DFT results

| Formula | Space group | System | Method | Result | experimental value |
|---|---|---|---|---|---|
| tetragonal rutile SnO2(001) surface | - | slab thickness = 4.9 Å | r²SCAN+rVV10 | ionization potential 6.55 eV | SnO2 (rutile, P42/mnm): ionisation energy 8.5 eV |
| pyrite-type PtBi2 | Pa-3 | Zn substituting for Pt, 12.5% Zn | PBE | density of electronic states g(E) within roughly 0.4 eV on either side of the Fermi level 0.452 states/eV per atom | - |
| NbMoCN | P3m1 | Sb substituting for Mo, 25% Sb | PBEsol | density of electronic states g(E) within roughly 0.4 eV on either side of the Fermi level 0.432 states/eV per atom | - |
| Rh2Ru5 | C2/m, #12 | - | PET-OMat-S (machine-learned potential) | ΔHf 0.07 eV atom⁻¹ | - |